Simulation summary

[PBE] NbTaCTe(100) surface (Imm2), 6.4 Å film: computed band gap = 0.00 eV
[revPBE] Mo2WSi6(001) surface (C222), 19.7 Å film: computed band gap = 0.00 eV
[LDA] Fe8W3Ti (P3m1): computed band gap = 0.00 eV
[PBE] 3R-MoS2 (R3m), sheet, 1 layer: computed band gap = 1.78 eV
[HSE06@PBE] potassium chloride(110) surface, 6.6 Å film: computed band gap = 5.37 eV; vs expt.: bulk KCl (Fm-3m): band gap = 8.7 eV
[HSE06@PBE] MgZnSSe (P3m1): computed band gap = 2.87 eV
[HSE06] LaLuO3 (P3m1), (11-20) surface, 3.8 Å film: computed band gap = 4.14 eV; vs expt.: bulk LaLuO3 (perovskite, Pnma): optical gap = 5.6 eV
[GLLB-SC] Ge4Se3S (R3m): computed band gap = 0.77 eV; vs expt.: GeS0.25Se0.75 (alloy, Pnma): band gap = 1.27 eV (nanostructure, diffuse reflectance)
[rSCAN] MoSSe (Cm): computed band gap = 0.93 eV; vs expt.: MoSSe (Janus 1H monolayer, P3m1): optical gap = 1.75 eV (monolayer, 77 K, photoluminescence)
[PBE0@PBE] OsCa2H6(111) surface (Fm-3m), 4.1 Å film: computed band gap = 4.39 eV
[PBEsol] SiAs2O7 (P63/m): computed band gap = 2.80 eV
[HSE06@PBE] rutile tin dioxide(100) surface (P42/mnm), 11.9 Å film: computed band gap = 3.00 eV; vs expt.: bulk SnO2 (rutile, P42/mnm): band gap = 3.8 eV (powder, UV-vis-NIR diffuse reflectance)
[LDA] ordered WTe1.5S0.5, 2D sheet: computed band gap = 1.05 eV
[r2SCAN] SiC (C2/m), (100) surface, 5.0 Å film: computed band gap = 0.00 eV; vs expt.: bulk SiC (6H, P63mc): band gap = 2.86 eV (298 K, indirect)
[HSE06@PBE] indium monosulfide (P63/mmc), 2D sheet, 2 layers: computed band gap = 2.17 eV; vs expt.: bulk InS (Pnnm): band gap = 1.9 eV (single crystal, 300 K, optical measurements)
[HSE06+D3(BJ)] calcium diantimonide, slab model of the (010) surface, about 9 Å thick: computed band gap = 0.00 eV
[HSE06] Sr2ZrSnO6 (I4/m): computed band gap = 5.84 eV
[PBE] Hf4C3N (Pm-3m): computed band gap = 0.00 eV
[HSE06@PBE] silicon nitride, slab model of the (0001) surface, about 7 Å thick, with P for the outermost N: computed band gap = 2.76 eV
[PBE0@PBE] wurtzite aluminum arsenide(11-20) surface, 4.0 Å film: computed band gap = 3.44 eV; vs expt.: bulk AlAs (zincblende, F-43m): band gap = 2.13 eV (300 K)
[PBE] Ni, (111) film, about 12 Å thick, with Fe for the outermost Ni: computed band gap = 0.00 eV
[HSE06@PBE] tantalum pentoxide (Cmmm): computed band gap = 3.94 eV; vs expt.: Ta2O5 (phase not stated): band gap = 3.9 eV
[HSE06@PBE] NaO3Br (P213): computed band gap = 6.30 eV; vs expt.: optical gap = 4.85 eV (single crystal, fundamental absorption, indirect transitions, optical absorption)
[PBE0@PBE] SnPb3I8 (P2/m) (remark: doubtful: the step to a band edge, which was taken from another method's bands, may not hold here): computed band gap = 3.33 eV